Within GGA-PBEsol, Cu2GaAlO4 (P-3m1) is found to have an isotropic shear modulus μ (Hill approximation) of 70.71 GPa, an E_Hill of 186.8 GPa, an elastic modulus C11 of 267.8 GPa, an elastic modulus C12 of 82.45 GPa and an elastic modulus C13 of 102.6 GPa.

Within EAM (force field), CoNi8 (I4/mmm, tetragonal) is found to have an isotropic shear modulus μ (Hill approximation) of 83.24 GPa, an E_Hill of 216.3 GPa, an elastic modulus C11 of 317.3 GPa, an elastic modulus C12 of 73.63 GPa, an elastic modulus C13 of 148.5 GPa and an elastic modulus C33 of 241.8 GPa.

VPd3 (P6_3/mmc, hexagonal) was studied in MEAM (force field), where its isotropic shear modulus μ (Hill approximation) equals 64.05 GPa, its E_Hill equals 175.2 GPa, its elastic modulus C11 equals 320.0 GPa, its elastic modulus C12 equals 188.1 GPa, its elastic modulus C13 equals 156.6 GPa and its elastic modulus C33 equals 340.9 GPa. Experimentally, VPd3 (I4/mmm) has a shear modulus of 75.5 GPa (ultrasonic sound velocities at 10 MHz).

Hg2Mn6S7Se (P3m1) was studied in MACE-MPA-0 (machine-learned potential) (remark: not the ground state), where its isotropic shear modulus μ (Hill approximation) equals 12.03 GPa, its E_Hill equals 32.89 GPa, its elastic modulus C11 equals 56.94 GPa, its elastic modulus C12 equals 34.91 GPa, its elastic modulus C13 equals 30.58 GPa and its elastic modulus C33 equals 65.00 GPa.

Within PET-OMat-S (machine-learned potential), LaIrSiP (P4/nmm, tetragonal) is found to have an isotropic shear modulus μ (Hill approximation) of 64.27 GPa, an E_Hill of 160.4 GPa, an elastic modulus C11 of 218.3 GPa, an elastic modulus C12 of 97.32 GPa, an elastic modulus C13 of 40.32 GPa and an elastic modulus C33 of 179.2 GPa.

Within GGA-PBEsol, In2Al3As4Sb (Imm2, orthorhombic) is found to have an isotropic shear modulus μ (Hill approximation) of 31.53 GPa, an E_Hill of 80.73 GPa, a VRH Poisson's ratio of 0.280, a Vickers hardness (empirical model) of 4.762 GPa and a longitudinal sound velocity v_l (polycrystalline) of 4.713 km/s.

Ca2In3MnS8 (R-3m, rhombohedral) was studied in SevenNet-l3i5 (machine-learned potential), where its isotropic shear modulus μ (Hill approximation) equals 8.96 GPa, its E_Hill equals 25.51 GPa, its elastic modulus C11 equals 83.98 GPa, its elastic modulus C12 equals 51.01 GPa, its elastic modulus C13 equals 38.55 GPa and its elastic modulus C33 equals 81.32 GPa.

Within PET-OMat-S (machine-learned potential), CuCo5 (Cmmm, orthorhombic) is found to have an isotropic shear modulus μ (Hill approximation) of 83.26 GPa, an E_Hill of 216.4 GPa, a VRH Poisson's ratio of 0.300, a longitudinal sound velocity v_l (polycrystalline) of 5.687 km/s, a polycrystalline transverse sound velocity of 3.041 km/s and an elastic Debye temperature θ_D of 454.6 K.